Calculated properties

Cu5In3O4 [Cm, no. 8], under 5 GPa pressure; r²SCAN (remark: doubtful); average DOS within approximately ±0.4 eV of the Fermi level 0.167 states/eV per atom
O5SnW [I4mm, no. 107], under 1.5 GPa pressure; r²SCAN; calculated minimum direct band gap 2.734 eV
CsFeO6Te2 [P6_3mc, no. 186]; PBE+U; volume per atom 19.2 Å^3/atom
Al3N7Sc4 [Cm, no. 8]; PET-OMat-S (machine-learned potential); polycrystalline shear modulus in the Voigt-Reuss-Hill approximation 147.8 GPa; E_Hill 357.8 GPa
BaO2Pd [P4/mmm, no. 123]; GGA-PBEsol (remark: doubtful); average DOS within approximately ±0.4 eV of the Fermi level 0.480 states/eV per atom
P4Si3 [P6_3/m, no. 176], under 1 GPa pressure; GGA-PBE; unit cell dimension a 9.740 Å; unit cell dimension c 3.663 Å; calculated density 2.297 g/cm3; average distance from each atom to its closest neighbor 2.246 Å; d_min(Si–first shell) 2.243 Å; longest Si bond length in the first coordination shell 2.254 Å
Al2PAs [P3m1], +3.6% biaxial strain in the (0001) plane, other dimensions held; PET-MAD-S 1.6 (machine-learned potential); E_strain 30.96 meV per atom; direction-averaged in-plane stress σ_ip (positive for tension) 5.907 GPa
BiSbTe3, 2D form; GGA-PBE; lowest zone-center optical phonon frequency (negative if imaginary) 41.43 cm⁻¹
MoTe6W2, 2D form; HSE06@PBE; calculated minimum direct band gap 1.647 eV
Co2HgTi [Fm-3m, no. 225], fixed TiCo2Sn cell; GGA-PBE (remark: doubtful); average DOS within approximately ±0.2 eV of the Fermi level 0.420 states/eV per atom
cubic perovskite CsCdF3 [Pm-3m], -0.8% biaxial strain in the (001) plane; LDA (remark: doubtful); orientationally averaged effective hole mass (harmonic average) 0.953 mₑ
CdMg2O5Zn2 [R3m, no. 160], (10-10) biaxial strain, ε = +1.5%; PET-OMAD-S (machine-learned potential); E_strain 3.152 meV per atom; direction-averaged in-plane stress σ_ip (positive for tension) 2.674 GPa
Hf3VC4 [Pm-3m]; GGA-PBEsol; volume per atom 11.5 Å^3/atom
HfN8Ti7 [P2/m, no. 10], (100) biaxial strain, ε = -0.5%; PET-OMAD-S (machine-learned potential); volume per atom 9.5 Å^3/atom
4H-CSi; r²SCAN+D4; volume per atom 10.2 Å^3/atom; vs lab value: CSi (24-layer polytype, R3m): volume 10.37 Å³/atom (diffraction)
Ge2NbSi2W [Cm, no. 8], (001) biaxial strain, ε = -2%; revPBE; average DOS within approximately ±0.2 eV of the Fermi level 0.281 states/eV per atom
zinc-blende CdSe [F-43m]; RPBE; volume per atom 30.6 Å^3/atom; vs lab value: CdSe (P63mc): volume 28.05 Å³/atom (diffraction)
GeN2OSi [Cm, no. 8], +3% strain along [010], no Poisson relaxation; optB88-vdW; calculated bandgap energy 3.00 eV
cubic O3Re; optB88-vdW; average DOS within approximately ±0.2 eV of the Fermi level 0.222 states/eV per atom; average band velocity magnitude at E_F 8.592 10⁵ m/s; polycrystalline shear modulus in the Voigt-Reuss-Hill approximation 128.7 GPa; E_Hill 328.8 GPa; c11 633.0 GPa; c12 53.44 GPa; vs lab value: shear modulus 125.76 GPa (cubic, 293 K, Hill average from single-crystal elastic constants, resonance), C11 570 GPa (O3Re type, single crystal, 303 K, free vibration resonance), C12 7 GPa (O3Re type, single crystal, 303 K, free vibration resonance)
NaO2Sb [P4mm, no. 99], (110) biaxial strain, ε = -2%; HSE06@PBE (remark: doubtful: the k-points may have missed a band edge, or a crossing of bands); calculated bandgap energy 1.68 eV
arsenolite (As2O3) [Fd-3m]; SevenNet-l3i5+D3(BJ) (machine-learned potential); longitudinal wave velocity of the polycrystalline aggregate 2.471 km/s; v_t (polycrystal) 1.554 km/s; elastic Debye temperature θ_D 198.7 K; vs lab value: As2O3 (phase not stated): Debye temperature 140 K (calorimetric)
GeO8SiSn2 [Cmmm, no. 65], uniaxial strain ∥ [010]: -0.75%; GGA-PBEsol; unit cell dimension a 6.357 Å; b lattice parameter 6.443 Å; unit cell dimension c 6.033 Å; calculated density 6.264 g/cm3; average distance from each atom to its closest neighbor 1.863 Å; d_min(Sn–first shell) 2.028 Å
Al2AsBi [P3m1, no. 156], fixed Al2AsSb cell; PET-MAD-S 1.6 (machine-learned potential); c44 24.56 GPa; Poisson's ratio (Voigt–Reuss–Hill average) 0.304; longitudinal wave velocity of the polycrystalline aggregate 4.403 km/s; v_t (polycrystal) 2.338 km/s; elastic Debye temperature θ_D 262.0 K
fluorite-type AuIn2, (001) biaxial strain, ε = +1%; GGA-PBE; volume per atom 25.2 Å^3/atom; vs lab value: unstrained AuIn2 (Fm-3m): volume 22.91 Å³/atom (diffraction)